Within DFT (LDA), trigonal HfTe₂ in P3̄m1 ((0001) plane strained biaxially by +1.2%) is found to have a theoretical band gap of 0.00 eV.
chalcopyrite ZnGeAs₂ in I4̄2d (+1% [001] uniaxial strain) was studied in PET-OMat-S (machine-learned potential), where its energy relative to the unstrained cell equals 0.505 meV/atom and its uniaxial stress, positive in tension equals 0.689 GPa.
Within DFT-r2SCAN, cubic Sn₃N₄ in I4̄3d (remark: doubtful: it includes the strain energy of another functional's geometry) is found to have a formation energy of 0.22 eV/atom.
orthorhombic IrVSi₂ in Pmc2₁ was studied in DFT (LDA), where its volume equals 13.0 Å³/atom.
Cd4SSeTe2 in P3m1 was studied in MACE-MPA-0 (machine-learned potential), where its lowest optical phonon at the zone centre (negative if imaginary) equals 23.21 cm⁻¹.
trigonal Al₅GaP₆ in P3m1 (lattice parameters set to GaAl₅As₆ values) was studied in DFT-PBE, where its electron effective mass equals 0.14 m_e.
Within DFT-PBEsol, rhombohedral AlScO₃ in R3c ((0001) plane strained biaxially by +3%) (remark: without LO-TO splitting) is found to have a highest zone-center phonon of 662 cm-1.
In experiments on Al0.75Ga0.25N (alloy, wurtzite, P63mc), the band gap is 5.25 eV (film, 300 K, deep-UV photoluminescence). Within HSE06@PBE, trigonal GaAl₃N₄ in P3m1 (sheared by +4.5% between the [11̄00] and [0001] axes) is found to have a theoretical band gap of 4.41 eV.